Calculated properties

## 1T-chromium ditelluride (P-3m1)
vdW-DF-cx results
cell volume per atom: 24.7 A^3/atom

## calcium tellurate (CaTeO4) (Pbcn)
r²SCAN results
cell volume per atom: 13.8 A^3/atom
observed: CaTeO4 (Pna21): volume 16.87 Å³/atom (293 K, diffraction)

## Sc4As3Te (Cmmm)
PBEsol results
cell volume per atom: 20.9 A^3/atom

## ordered Hf0.875Zr0.125O2 (P1)
r²SCAN results
cell volume per atom: 11.2 A^3/atom

## K2Ir3O8 (C2/m)
r²SCAN results
cell volume per atom: 15.1 A^3/atom

## MgPd3O4 (Pm-3n)
r²SCAN results
cell volume per atom: 11.5 A^3/atom

## Ba6Bi3O2 (I4/mmm)
r2SCAN+rVV10 results
cell volume per atom: 36.3 A^3/atom

## C2A (Ca2Al2O5) (Ima2)
r2SCAN+rVV10 results
cell volume per atom: 11.2 A^3/atom

## CaCu4As3 (P4/mmm)
r²SCAN results
cell volume per atom: 16.7 A^3/atom

## Ir4Al (I4/m)
r²SCAN results
cell volume per atom: 14.1 A^3/atom

## arsenolite (As4O6) (Fd-3m)
r²SCAN results
cell volume per atom: 17.6 A^3/atom
observed: volume 16.97 Å³/atom (295 K, diffraction)

## yttrium metaborate (YB3O6) (Ibam)
r²SCAN results
cell volume per atom: 9.8 A^3/atom

## Ta18CdGe11 (C2)
r²SCAN results
cell volume per atom: 16.6 A^3/atom

## Ca2Hf3O8 (C2/m)
r²SCAN results
cell volume per atom: 14.1 A^3/atom

## Lu8AgGe3O20 (P1)
r²SCAN results
cell volume per atom: 13.4 A^3/atom

## ScHf3C3N (I4mm)
r²SCAN results
cell volume per atom: 12.3 A^3/atom